In₂Mg₃Pd₄ in P3̄m1, substitutional Sn impurity at the In site, on 1 of 8 sublattice sites | r2SCAN meta-GGA | substitution energy: 0.06 eV
C₃HfTaV in P3m1 | r2SCAN meta-GGA | density of states within about 0.4 eV of the Fermi level: 0.353 states/eV per atom
M'-O₄TaY in P2/c, substitutional Rh impurity at the Ta site, on 1 of 4 sublattice sites | B3LYP (remark: doubtful) | calculated widest gap near the Fermi level: 1.960 eV; vs measured: undoped O4TaY (P2/c): band gap 5.1 eV (powder, absorption edge and luminescence excitation)
MgPd₃Sc₂ in P4/mmm, (101) surface plane, 9.3-Å-thick slab | r2SCAN+rVV10 | surface energy: 1.86 J/m2
Hf2Zn3 in Cmcm, (001) surface, 8.4 Å film | HISS | work function: 4.43 eV
TiW₄ in I4/m, (110) surface plane, 10.0-Å-thick slab | r2SCAN meta-GGA | work function: 4.06 eV
LiN₂V in I4̄2d, substitutional Ti impurity at the vanadium site, on 1 of 10 sublattice sites | r2SCAN meta-GGA | lattice constant a: 4.641 Å | lattice constant c: 8.444 Å | mean distance from the doped site to its 4 nearest neighbours: 1.904 Å | change in volume per atom: 1.126 %
TiIrAl3 in Pm-3m | PBEsol+DMFT | largest lasting moment of a d shell in the paramagnet: 0.616 μB | largest instantaneous moment of a d shell: 1.756 μB